ordered Zr0.25Ti0.75O2 (Cmmm), applied [100]–[010] shear of +4.5% by LDA → lowest zone-center optical phonon frequency (negative if imaginary) -64.99 1/cm
TiRuO4 (P-42_1m), +1% biaxial strain parallel to (100), zero out-of-plane strain by MACE-MPA-0 (machine-learned potential) → strain energy per atom 2.931 meV atom⁻¹, average of the two in-plane principal stresses (tension taken as positive) 4.199 GPa
NaPd4Sb2 (R-3m) by SevenNet-0 (machine-learned potential) → bulk modulus B0 62 GPa
ordered SnS0.5Se0.5 (P4/nmm) by optB86b-vdW (remark: doubtful: it includes the strain energy of another functional's geometry) → enthalpy of formation -0.50 eV/atom
HfMoO5 (Pm), +1.5% biaxial strain parallel to (001), zero out-of-plane strain by PBEsol (remark: doubtful) → electron effective mass 1.25 m_0
δ-ZrH2 (Fm-3m) by PBE (remark: doubtful: the cell is unstable against strain in DFT) → elastic stiffness constant C11 90.13 GPa, elastic stiffness constant C12 157.9 GPa, elastic stiffness constant C44 -32.34 GPa
ZnIn2 (I4/mcm), +2.4% uniaxial strain along [001] by PBE → volume per atom 23.2 Å³/atom
Bi2Sb4Te9 (P-3m1) by PBE+D3(BJ) (remark: doubtful: the gap is so narrow that the bands may be crossed or inverted) → calculated Eg (direct) 0.016 eV
KCuTiN2 (P-4m2), under biaxial strain of +1% in the (001) plane by TPSS → electron effective mass 0.45 m_0
BiSbTe3 (Cm) by r²SCAN+rVV10 (remark: doubtful: it includes the strain energy of another functional's geometry) → enthalpy of formation -0.19 eV/atom
Co2V4Si5 (Ibam) by PBE → largest local magnetic moment (spin contribution) 0.240 μB
RuNbO4 (Cmmm), under biaxial strain of +2.4% in the (001) plane by LDA → near-Fermi-level density of states (DOS, window half-width ≈ 0.2 eV) 0.587 states/eV per atom, spin polarization near the Fermi level -28.09 %, largest local magnetic moment (spin contribution) 0.693 μB
Mg2AuAg (Fm-3m), under biaxial strain of +3% in the (111) plane by r²SCAN+rVV10 → near-Fermi-level density of states (DOS, window half-width ≈ 0.2 eV) 0.254 states/eV per atom, average band velocity magnitude at EF 13.26 10⁵ m/s
Mg2PdZn (P4/mmm), -0.5% uniaxial strain along [001] by PBEsol (remark: without LO-TO splitting) → highest Γ-point phonon frequency 300 1/cm
ordered PbHf0.5Ti0.5O3 (P4/mmm) by PBEsol → mh* (harmonic average over directions) 0.423 m_0
Co2PdNi (Cmmm) by EAM (force field) (remark: without LO-TO splitting) → highest Γ-point phonon frequency 292 1/cm
half-Heusler YPtBi by PBEsol → isotropic aggregate VP 3.780 km s⁻¹, shear sound speed (polycrystalline) 2.021 km s⁻¹, ΘD (elastic) 231.3 K; vs experiment: Debye temperature = 222 K (single crystal, calorimetric, relaxation calorimetry)
HfSSe, sheet, +0.8% biaxial strain in its plane by MACE-MPA-0 (machine-learned potential) → strain energy per atom 1.277 meV atom⁻¹, mean in-plane 2D stress (positive = tensile) 0.625 N/m
TmNiP (F-43m) by WC (remark: doubtful: the run may have ended in a false, metastable or unconverged electronic or spin state) → magnetic moment 0.62 μB per atom
BeZnSe2 (P3m1) by PBE → volume per atom 20.4 Å³/atom
cubic PbHfO3 by HSEsol → calculated Eg (direct) 3.420 eV; vs experiment: PbHfO3 (perovskite, Pbam): band gap = 3.4 eV (optical measurement)
In5GaAs6 (P-4m2), at 0.5 GPa by r²SCAN → relative change in volume ΔV/V0 -0.805 %
Na9Ga4 (Cmcm), +3% biaxial strain parallel to (001), zero out-of-plane strain by r²SCAN → strain energy per atom 6.527 meV atom⁻¹, average of the two in-plane principal stresses (tension taken as positive) 1.270 GPa
ordered Ga0.8Al0.2P0.4As0.6 (R3m) by GFN1-xTB (tight binding) → volume per atom 22.9 Å³/atom
K5LiSe3 (P-62m) by r²SCAN → volume per atom 35.3 Å³/atom
Co3Ru2Si10 (I4/mmm) by PET-OMat-S (machine-learned potential) → elastic stiffness constant C44 77.64 GPa, Poisson's ratio (Voigt–Reuss–Hill average) 0.350, isotropic aggregate VP 6.549 km s⁻¹, shear sound speed (polycrystalline) 3.147 km s⁻¹, ΘD (elastic) 438.9 K
RuWCN (P-6m2) by PBEsol → lattice parameter a 2.874 angstrom, unit-cell parameter c 11.20 angstrom, ρ 12.89 g/cm^3, mean nearest-neighbour (NN) spacing 2.141 angstrom, minimum distance from W to its nearest neighbors 2.114 angstrom, longest W–neighbour distance in the first coordination sphere 2.179 angstrom
ScTaO4 (P-4m2) by PBE → calculated Eg (direct) 2.881 eV
WC-type MoN (P-6m2), under biaxial strain of +3% in the (0001) plane by PBE → calculated electronic band gap 0.00 eV; vs experiment: unstrained MoN (phase not stated): band gap = 0 eV (a metal, no gap)
Co2Ni2SiGe3 (Pm) by LDA → calculated electronic band gap 0.00 eV
Cu2Cd (P6_3/mmc) by SCAN → near-Fermi-level density of states (DOS, window half-width ≈ 0.4 eV) 0.336 states/eV per atom
YScAlN3 (Imm2) by LDA (remark: without LO-TO splitting) → highest Γ-point phonon frequency 617 1/cm